Calculated properties

When Al2SbAs (P-4m2) is calculated with r2SCAN+D3(BJ), the atomic volume is 25.7 Å³/atom.

When TiFe (Pm3̄m) is calculated with PBEsol, the atomic volume is 12.4 Å³/atom. Experimentally, it has a volume of 13.18 Å³/atom (diffraction).

When NaKHCl (I-4m2) is calculated with r²SCAN, the atomic volume is 23.8 Å³/atom.

We ran SevenNet-l3i5 (machine-learned potential) on double perovskite LiBa₂ReO₆ and found that its atomic volume is 14.0 Å³/atom.

When MgSnZn₈O₁₀ (P4̄) is calculated with PBEsol, the atomic volume is 12.4 Å³/atom.

When NaCl-type RbBr is calculated with PET-MAD-S 1.6 (machine-learned potential), the atomic volume is 41.7 Å³/atom. In experiments on it, the volume is 40.65 Å³/atom (diffraction).

We ran PET-OMAD-S (machine-learned potential) on MgAg₂ (Immm) and found that its atomic volume is 17.2 Å³/atom.

We ran optB86b-vdW on CaCu5-type LaCu₅ and found that its atomic volume is 15.6 Å³/atom.

We ran PBE on alpha-LiGaO₂ and found that its atomic volume is 9.3 Å³/atom. Experimentally, LiGaO2 (Pna21) has a volume of 10.75 Å³/atom (diffraction).

When Li2TaNbO6 (R3) is calculated with PBEsol, the atomic volume is 10.5 Å³/atom.

We ran PBE on AgSe (F4̄3m) and found that its atomic volume is 26.5 Å³/atom.

We ran r²SCAN on Li₈Ag₄Bi₃Sb (P4̄3m) and found that its atomic volume is 19.2 Å³/atom.

We ran PBE on jadeite (NaAlSi₂O₆) (C2/c) and found that its atomic volume is 10.4 Å³/atom. In the lab, it shows a volume of 10.02 Å³/atom (2 K, diffraction).

When GeSi7 (C2/m) is calculated with PET-OMat-S (machine-learned potential), the atomic volume is 20.8 Å³/atom.

When perovskite BaZrS₃ (Pnma) is calculated with PET-OMAD-S (machine-learned potential), the atomic volume is 24.4 Å³/atom.

We ran MACE-MPA-0 (machine-learned potential) on Hf₃ZrO₈ (P1) and found that its atomic volume is 11.4 Å³/atom.